DFT results

At the r²SCAN+rVV10 level, GeSi$_3$C$_4$ (No. 25) (-3% biaxial strain in the (001) plane) shows a largest C–ligand distance in the first coordination shell of 1.662 Å and a perpendicular strain ε$_⊥$ along the (001) normal of 0.122 %.
According to DFT-PBEsol, InAlPAs (No. 160) (-1.5% biaxial strain in the (0001) plane, other dimensions held) has a calculated E$_g$ (direct) of 0.826 eV.
At the DFT-PBE level, InGaAl4Sb6 (P3m1) shows a CBM effective mass of 0.06 m_e.
At the PBEsol0 level, Sr$_6$CN$_2$Se (No. 123) shows a calculated E$_g$ (direct) of 1.121 eV.
According to MACE-MPA-0 (machine-learned potential), P$_2$OTe$_2$ (No. 129) has a formation energy from the elements of 0.06 eV atom⁻¹.
According to DFT-PBEsol, Zr$_4$CN$_3$ (No. 166) (-0.75% biaxial strain in the (10-10) plane) has an atomic volume of 11.9 Å3/atom.
According to SevenNet-l3i5 (machine-learned potential), Ag$_2$GeO$_3$ (No. 36) (remark: without LO-TO splitting) has a highest Γ-point phonon frequency of 722 cm⁻¹.
According to PET-OMAD-S (machine-learned potential), HfZr$_2$TiO$_8$ (No. 21) (+1% biaxial strain in the (001) plane) has an E(ε) − E(0) of 1.398 meV per atom and a mean in-plane stress σ$_∥$ (positive = tensile) of 1.700 GPa.
According to DFT-PBE, PtNi3Si4 (Pmc21) (+1.5% biaxial strain in the (001) plane) has a largest Pt–ligand distance in the first coordination shell of 2.845 Å and a perpendicular strain ε$_⊥$ along the (001) normal of -1.598 %.
Measurements on Al2O3 (R-3c) find a volume of 8.47 Å³/atom (diffraction). According to DFT-PBE, sapphire (Al$_2$O$_3$) has an atomic volume of 8.8 Å3/atom.
At the GLLB-SC level, KBiTi2O6 (Fm-3m) (at 8 GPa) (remark: doubtful) shows a direction-averaged hole mass m$_h$ (harmonic mean) of 1.736 m_e.
According to HSE06@PBE, Sn2GeSiO8 (Pm) (+1% biaxial strain in the (001) plane) has a calculated VBM–CBM gap of 2.82 eV.
According to PBE0, double perovskite LiSr$_2$ReO$_6$ (No. 225) (+3% uniaxial strain along [111]) has a calculated E$_g$ (direct) of 3.901 eV.
At the DFT-PBE level, Ni$_6$GaBi (No. 25) shows an atomic volume of 12.8 Å3/atom.
At the DFT-PBEsol level, LiPtCu (No. 74) shows a mean density of states in a window of roughly ±0.2 eV centred on E$_F$ of 0.366 states/eV per atom, a VRH shear modulus G of 58.54 GPa, an E$_{Hill}$ of 151.5 GPa, a Voigt-Reuss-Hill Poisson ratio ν$_{VRH}$ of 0.294, a longitudinal sound velocity v$_l$ (polycrystalline) of 4.471 km s⁻¹ and a shear sound speed (polycrystalline) of 2.415 km s⁻¹.
At the DFT-PBEsol level, ZrNiAl (P-62m) (-3% biaxial strain in the (0001) plane) shows a calculated VBM–CBM gap of 0.00 eV.